Computed values

crystal, space group, system, method, volume [Å³/atom], expt.
IrSi2Y2, P4/mbm, -, PET-OMAD-S (machine-learned potential), 18.4, -
Cd3HgSe4, P3m1, -, Stillinger-Weber (force field), 27.8, -
CuMo2Ru, Fm-3m, -, DFT-HSE06, 14.2, -
O3SrZn2, Immm, -4.5% biaxial strain parallel to (001), vdW-DF2, 12.7, -
BrCs6H4I, C2/m, -, DFT-PBEsol, 37.1, -
15R-SZn, R3m, uniaxially strained by +2.4% along [11-20], DFT-r2SCAN, 19.8, "unstrained SZn (15-layer polytype, R3m): volume = 19.85 Å³/atom (diffraction)"
AlCu4Zn3, I4/mmm, -, DFT-r2SCAN, 12.5, -
ScInN2, R-3m, -, optB86b-vdW, 12.1, -
AlAu5, P4/mmm, -, PET-OMAD-S (machine-learned potential), 16.6, -
Al3PAs2, I-4m2, at 1 GPa, DFT-PBEsol, 21.8, -
AsClSe, P21/m, -, HSE06+D3(BJ), 23.6, -
Co3Ni, P-6m2, -, DFT-PBEsol, 10.4, -